{"compound": "Nb2RuAg", "space_group": "P4/mmm", "method": "r²SCAN", "N(E) within ~0.2 eV of E_F [states/eV per atom]": 0.917, "Fermi velocity averaged over the Fermi surface [10⁵ m/s]": 3.962}
{"compound": "TiSn3S8", "space_group": "R-3m", "method": "GGA-PBE", "average volume per atom [A^3/atom]": 23.6}
{"compound": "Pb2SnCd2Te5", "space_group": "R3m", "method": "PW91", "average volume per atom [A^3/atom]": 32.1}
{"compound": "Al3P2As", "space_group": "I-4m2", "method": "MS2", "harmonic mean of the directional hole effective masses [m0]": 0.354}
{"compound": "B20 ruthenium monosilicide", "system": "(001) in-plane biaxial strain of -2.25%, no out-of-plane cell relaxation", "method": "GGA-PBEsol", "calculated VBM–CBM gap [eV]": 0.15, "experiment": "unstrained RuSi (P213): band gap = 0.31 eV (activated resistivity)"}
{"compound": "ordered SnNCl0.75Br0.25", "system": "2D sheet, in the unit cell of Ti4N4Cl3Br", "method": "GGA-PBEsol", "remark": "doubtful", "E_vac − E_VBM [eV]": 5.82}
{"compound": "PbTi2SnO6", "space_group": "P4/mmm", "system": "external pressure of 3 GPa", "method": "PBE+U", "calculated VBM–CBM gap [eV]": 1.53}
{"compound": "PtRhCo2", "space_group": "P2/m", "method": "WC", "calculated VBM–CBM gap [eV]": 0.00}